Simulation summary

rhombohedral La2SF4 [No. 166], (0001)-oriented surface by r²SCAN → surface energy 0.69 J m-2
YOBr [R-3m] by r²SCAN → density 4.75 g cm⁻³, formation energy with respect to competing phases 14 meV per atom, atomization energy per atom 5.98 eV atom⁻¹
NaBaAl4O6N [P31c] by r²SCAN → formation enthalpy -2.90 eV atom⁻¹
rhombohedral SnF3 [No. 148] by HSE06 → computed bandgap 4.49 eV
trigonal Nb2LiO4 [No. 164] by r²SCAN → mean atomic volume 10.9 Å^3/atom
Ag-doped CdTe (10^16.5 cm⁻³) grown at 900 °C with an anion share of 1 by VASP (PBEsol with hybrid band edges) (remark: in holes, at the solubility limit) → log10 doping limit (cm⁻³) 18.67
platinum (111) surface with its second atomic layer replaced by palladium by our DFT code (PBE) → lowest swap energy with the first subsurface layer 0.04 eV, OH adsorption energy relative to the scaling line 0.34 eV, ORR overpotential 0.697 V, hydrogen evolution overpotential 0.31 V
3C-SiC(111) C face with a mixed CN/As (2:1) termination at a strain of −3% by VASP (PBE) (remark: counted from the hydrogen-terminated face) → additional surface stress -6.50 N/m
monoclinic Si7P6S2 [No. 10], (100)-oriented surface by HSE06, with the vacuum from r2SCAN → HSE06 ionisation potential (IP) 6.12 eV, E_vac − EC (HSE06) 4.49 eV
CuAlHfSe4 [I-4] by r²SCAN → mean atomic volume 25.2 Å^3/atom
trigonal plumbous iodide [No. 164] by HSE06+D3 → mean atomic volume 40.2 Å^3/atom [measured: volume 41.79 Å³/atom (diffraction)]
SiO2: α-quartz with 2 C, 1 N and 1 H added, and 2 Si removed, structure da8709 by our DFT code (PBEsol) → E_rel (start = 0) -0.24 eV